Simulation summary

| Compound | Space group | Case | Functional | Remark | Result | expt. |
|---|---|---|---|---|---|---|
| ordered Mg0.25Hg0.5Zn0.25Te | Pmm2, orthorhombic | - | PBEsol | - | elastic Debye temperature θD 160.7 K | - |
| VNb2N3 | P-6m2, hexagonal | - | PBE | - | calculated Eg 0.00 eV | - |
| Ru3ZrC | Pm-3m, cubic | +1.5% [001]/[110] shear strain | PBE | - | average nearest-neighbor distance ⟨dNN⟩ 2.211 Å; shortest Zr–neighbor distance in the first coordination shell 2.877 Å; distance from Zr to its farthest first-shell neighbor 2.907 Å | - |
| ZrPbO3 | Amm2, orthorhombic | - | r2SCAN | - | calculated Eg 3.09 eV | - |
| Al7Pt | R-3m, rhombohedral | - | PBE | - | volume per atom 16.3 Å^3/atom | - |
| Sn4GeS3Te2 | R3m | +1% biaxial strain in the (0001) plane | PET-OMAD-S (machine-learned potential) | - | volume per atom 25.4 Å^3/atom | - |
| Mo3W4N7 | P-6m2, hexagonal | - | r2SCAN | - | average DOS within approximately ±0.4 eV of the Fermi level 0.540 states/eV per atom | - |
| Ti2WHf3N6 | C2/m, monoclinic | - | LDA | - | average DOS within approximately ±0.4 eV of the Fermi level 0.424 states/eV per atom | - |
| NbLaBa2O6 | Fm-3m, cubic | lattice parameters set to Ba2YNbO6 values | PBE | - | ν (Hill average) 0.336; longitudinal wave speed cL in a polycrystal 6.318 km/s; transverse sound velocity vt of the polycrystalline aggregate 3.142 km/s; elastic Debye temperature θD 421.3 K | - |
| B1 LiF | - | - | GW (G₀W₀@PBEsol) | - | calculated lowest direct bandgap 13.74 eV | band gap = 13.7 eV (rock salt, mostly low-temperature values) |
| Ge2Si3C3Sn2 | R3m, rhombohedral | - | PET-OMat-S (machine-learned potential) | doubtful: it includes the strain energy of another functional's geometry | formation enthalpy 0.40 eV per atom | - |
| InCu2La2 | P4/mbm, tetragonal | - | PBE | - | lattice parameter a 7.915 Å; c lattice constant 3.928 Å; density ρ 7.014 g/cc; average nearest-neighbor distance ⟨dNN⟩ 2.882 Å | a = 7.808, c = 4.001 Å (X-ray diffraction) |
| VSc2 | P-6m2, hexagonal | - | PBEsol | - | volume per atom 19.1 Å^3/atom | - |
| Co3NiSi8 | Cmmm | +1% uniaxial strain along [100] | GFN1-xTB (tight binding) | - | volume per atom 13.9 Å^3/atom | - |
| BaSrZrTiO6 | Pmm2 | +4.5% biaxial strain in the (001) plane | r2SCAN | - | directionally averaged hole effective mass (harmonic mean) 1.493 mₑ; strain energy 50.84 meV/atom; average in-plane normal stress (+ tensile, − compressive) 12.27 GPa | - |
| ordered Cs0.5Rb0.5AlBr0.5Cl2.5 | Imm2, orthorhombic | lattice parameters set to CsRbTl2BrCl5 values | HSE06@PBE | - | calculated Eg 3.20 eV | - |